DFT results

[HSE06] Cs2AuP in Cmcm: calculated energy gap = 1.28 eV
[r²SCAN] cubic LiBeSb in #216: calculated energy gap = 1.28 eV
[HSE06] trigonal BaZnAsH in #156: calculated energy gap = 1.82 eV
[r2SCAN+rVV10] orthorhombic NaTlI in #63: calculated energy gap = 0.00 eV
[HSE06] monoclinic Cu2ZrCl6 in #8: calculated energy gap = 3.33 eV
[G0W0 with spin-orbit coupling] cubic Ca3AsH3 in #221: calculated energy gap = 4.28 eV
[HSE06] monoclinic LaCd2SbO6 in #8: calculated energy gap = 2.93 eV
[HSE06] orthorhombic zirconium nitride iodide (ZrNI) in #40: calculated energy gap = 2.34 eV
[r2SCAN+rVV10] rhombohedral In2Sn2Te3 in #166: calculated energy gap = 0.00 eV
[G0W0 with spin-orbit coupling] Cd5Te4Cl2 in P-4m2: calculated energy gap = 1.67 eV
[HSE06] orthorhombic ScNiAs in #62: calculated energy gap = 0.00 eV
[GW (G0W0 from r2SCAN)] LaAs2 in Cc, start: r²SCAN: calculated energy gap = 1.10 eV
[r²SCAN] YIr3GaSi in Imma: calculated energy gap = 0.00 eV
[r²SCAN] Y3Ni in Pnma: calculated energy gap = 0.00 eV; vs measured: band gap 0 eV (metallic, no gap)
[HSE06] rhombohedral CsTaI6 in #148: calculated energy gap = 1.89 eV
[r2SCAN+rVV10] trigonal TlPt2S3 in #164: calculated energy gap = 0.87 eV
[r2SCAN+rVV10] monoclinic LiSn2Br5 in #15: calculated energy gap = 2.62 eV
[HSE06] Sb2O2(SO4) in P21212: calculated energy gap = 5.26 eV
[r²SCAN] hexagonal Nb3AsSe3 in #176: calculated energy gap = 0.00 eV
[HSE06] orthorhombic bismuth niobate (BiNbO4) in #52: calculated energy gap = 4.43 eV; vs measured: band gap 3.08 eV (powder, diffuse reflectance)
[HSE06] orthorhombic HgCdTi2O6 in #31: calculated energy gap = 3.11 eV
[r2SCAN+rVV10] tetragonal Hg2AlF5·2H2O in #108: calculated energy gap = 3.40 eV
[HSE06] hexagonal Li3LaO3 in #194: calculated energy gap = 3.56 eV
[HSE06] tetragonal KNbN2 in #122: calculated energy gap = 3.17 eV